Computed values

With PET-OMAD-S (machine-learned potential), we obtain for MgPb₂SSe₂ [I4mm] an elastic constant C44 of 5.01 GPa and a Poisson's ratio (Hill average) of 0.338.
Calculations on Fe₂YCaO₅ [P4/mmm] with OFR2 yield a magnetic moment of 0.83 μB/atom.
With LDA, we obtain for PdSrGe₃ [I4mm] a volume of 19.6 Å³/atom.
Calculations on Ni₂Sr₃O₅ [Cmmm] with r2SCAN yield a volume of 13.6 Å³/atom.
With MGGAC, we obtain for FeN₃O₃Br [P6₃mc] (remark: doubtful) an electron effective mass of 8.06 m_e.
Calculations on ZnSn₂PbTe₄ [P4mm] (at 6 gigapascals) with r2SCAN yield a change in volume of -11.07 %.
Calculations on CuAgTeO₄ [I4̄] with PBEsol yield a volume of 14.6 Å³/atom.
With HSE06, we obtain for RhYbLiSb [F4̄3m] a volume of 17.7 Å³/atom.
With r2SCAN, we obtain for Ta₅Sc [C2/m] a bulk modulus of 155 GPa.
Calculations on ordered In₀.₅Ga₀.₅TaO₄ [Cm] with r2SCAN yield a volume of 13.4 Å³/atom.
With PBEsol, we obtain for CoNiAs [F-43m] a volume of 12.8 Å³/atom.
In experiments on unstrained Pd2V (Immm), the volume is 14.18 Å³/atom (diffraction). Calculations on Pd₂V [Immm] (biaxially strained by -2% in the (010) plane) with r2SCAN yield a volume of 13.9 Å³/atom.